DFT results

crystal & space group & case & functional & remark & result & expt. \\
\hline
NiCoCr$_3$GeC & F$\bar{4}$3m & double counting: fixed, bands: r2scan, kelvin: 600 & r2SCAN+DMFT at 600 K with a fixed double counting, paramagnetic & - & E$_g$ (DMFT, paramagnetic) 0.0 eV; largest long-lived local moment along one axis in paramagnetic DMFT 0.98 Bohr magnetons; largest equal-time local moment ⟨m_z²⟩^(1/2) from dynamical mean-field theory (DMFT) 2.26 Bohr magnetons & - \\
Mg5P2Te2 & Pbam & - & r2SCAN+rVV10 & - & calculated band-gap energy 1.59 eV & - \\
AlLiGeSe$_4$ & I$\bar{4}$ & - & HSEsol & - & ΔH$_f$ -0.83 eV atom⁻¹ & - \\
InCdMgCuSe$_4$ & I$\bar{4}$ & - & an optimally tuned hybrid (PBE-based) & - & optimally tuned short-range exact-exchange fraction 32.8 %; spread of the Wannier function used for tuning 6.29 Å² & - \\
Ca$_2$AgP$_2$O$_8$ & P$\bar{1}$ & - & DFT (r2SCAN) & - & total magnetic moment per atom 0.00 μB per atom & - \\
Na2Sr9Ni4O18 & P321 & - & DFT (r2SCAN) & - & shear elastic modulus 64 GPa; Young's modulus 160 GPa & - \\
BiFeO3 & P63cm & - & r2SCAN+rVV10 & - & total magnetic moment per atom 0.00 μB per atom & BiFeO3 (perovskite): saturation moment per atom 0.01 μB (in a saturating field, 5 K, weak ferromagnetism of canted antiferromagnet, epitaxial film, SQUID magnetometry) \\
ReFe$_3$O$_8$ & P1 & (0 1 $\bar{2}$) facet & DFT (r2SCAN) & may be polar & E$_{surf}$ 0.53 J m-2 & - \\
Sr4Ca2PbSnO2 & P4/mmm & - & DFT (r2SCAN) & - & ΔH$_f$ -1.69 eV atom⁻¹ & - \\
NiHfAs$_2$ & P6$_3$/mmc & - & r2SCAN+rVV10 & - & ΔH$_f$ -0.74 eV atom⁻¹ & - \\
SnIn$_2$CdSb$_4$ & P222$_1$ & - & r2SCAN+rVV10 & - & shear elastic modulus 21 GPa; Young's modulus 55 GPa & - \\
VTi$_3$N$_5$ & Cm & - & DFT-PBEsol & - & B$_0$ 214 GPa & - \\
HfTi2O6 & P321 & no spin & r2SCAN+rVV10 & - & mass density 6.30 g/cc; atomisation energy per atom 7.26 eV atom⁻¹ & - \\
CuAsO$_3$ & Pnna & - & DFT (r2SCAN) & - & mean atomic volume 17.7 A^3/atom & - \\
Mg2SiO4 & Fd-3m & - & AFQMC on the volume (with the RPA's size correction) & - & V$_0$ (AFQMC) 9.38 A^3/atom; relative AFQMC correction to the equilibrium volume 0.2 %; auxiliary-field QMC bulk modulus B 199 GPa & volume 9.36 Å³/atom (diffraction), bulk modulus 184 GPa (γ (spinel)) \\
Ga$_2$ZnO$_2$ & P2$_1$/c & - & DFT (r2SCAN) & - & total magnetic moment per atom 0.00 μB per atom & - \\
MnLaSiO$_5$ & C2/c & - & DFT (r2SCAN) & - & energy gain of the most stable altermagnetic configuration over the lowest non-altermagnetic one -2.6 meV per magnetic atom & - \\
WReC2 & Imm2 & - & DFT (r2SCAN) & - & mass density 16.09 g/cc; energy relative to the most stable decomposition products 87 meV per atom; atomisation energy per atom 7.72 eV atom⁻¹; electronic DOS g(E$_F$) 0.26 per eV per atom & - \\
Sn$_2$InSb & Pmmn & (1 1 0) facet & r2SCAN+rVV10 & - & E$_{surf}$ 0.72 J m-2 & - \\
Nb$_2$YO$_6$ & Pnma & - & DFT (r2SCAN) & the magnetic order is undecided & total magnetic moment per atom 0.11 μB per atom & - \\
La2PdGe2 & I41md & - & DFT (r2SCAN) & - & ΔH$_f$ -0.96 eV atom⁻¹ & - \\
In$_3$GdO$_6$ & I2$_1$2$_1$2$_1$ & - & DFT (r2SCAN) & - & ΔH$_f$ -2.28 eV atom⁻¹ & - \\
Fe4Pd3Pt9 & R3m & - & DFT (r2SCAN) & - & ΔH$_f$ -0.27 eV atom⁻¹ & - \\
Co3Ni & P63/mmc & (0001) surface & DFT (r2SCAN) & - & E$_{vac}$ − E$_F$ 4.93 eV & - \\